Cr1 F1 Fe1 O4 [No. 15] was studied in r2SCAN with spin–orbit coupling, where its MAE/V equals 0.044 MJ/m³ and its magnetic anisotropy energy (MAE) equals 0.026 meV per magnetic atom. MnSi (manganese monosilicide) [No. 14] was studied in r2SCAN meta-GGA, where its d ln M/d ln V equals 1.02 and its bulk modulus under hydrostatic loading equals 182 GPa. Experimentally, MnSi (P213) has a bulk modulus of 167 GPa (X-ray diffraction in a diamond anvil cell). Ag1 Ca1 F6 [No. 2] was studied in r2SCAN with spin–orbit coupling, where its orbital magnetic moment of silver with spins along [0.24 −0.87 1] equals 0.005 μ_B and its orbital magnetic moment of silver with spins along [1 −0.67 −0.74] equals 0.057 μ_B. Within HSE06 hybrid DFT, Cr1 K3 Pu2 Se6 [No. 12] is found to have a calculated VBM–CBM gap of 1.24 eV. Au2 Cu2 Ni1 [No. 12] was studied in r2SCAN meta-GGA, where its number of electrons in occupied 3d states per Ni atom equals 9.0, its normalized first moment of the occupied Ni 3d projected density of states about E$_F$ equals -1.06 eV, its number of electrons in occupied 3d states per Cu atom equals 9.8, its normalized first moment of the occupied Cu 3d projected density of states about E$_F$ equals -2.58 eV, its number of electrons in occupied 5d states per Au atom equals 9.7 and its normalized first moment of the occupied Au 5d projected density of states about E$_F$ equals -4.91 eV. Within r2SCAN meta-GGA, Li2Cu2NpSe4 [C2/m] is found to have a VBM-referenced center of mass of the occupied Se 4p partial DOS of -3.15 eV. Al1 Ba1 Pt2 Sc1 [No. 119] was studied in r2SCAN meta-GGA, where its Ba 5d PDOS at E$_F$ (states/eV/Ba atom) equals 0.66, its Sc 3d PDOS at E$_F$ (states/eV/Sc atom) equals 0.82, its Pt 5d PDOS at E$_F$ (states/eV/Pt atom) equals 0.21 and its Al 3p PDOS at E$_F$ (states/eV/Al atom) equals 0.75. Bi2 La6 N1 O1 [No. 225] was studied in r2SCAN+rVV10, where its ħω_p (intraband, unscreened) equals 4.87 eV, its lowest bulk plasmon energy equals 7.21 eV, its localized surface plasmon resonance quality factor −ε$_1$/ε$_2$ at 633 nm equals 0.06, its solar absorptivity of the opaque material equals 45 %, its luminous transmittance of a 10 nm thick film equals 56 % and its absorptive part ε$_2$ of the interband dielectric function averaged from 800 to 2500 nm equals 21.